Calculated properties

monoclinic La2W2O9 (P21/c); r2SCAN+U; volume per atom 13.3 Å^3/atom [experimental value: La2W2O9 (P-1): volume 13.37 Å³/atom (293 K, diffraction)]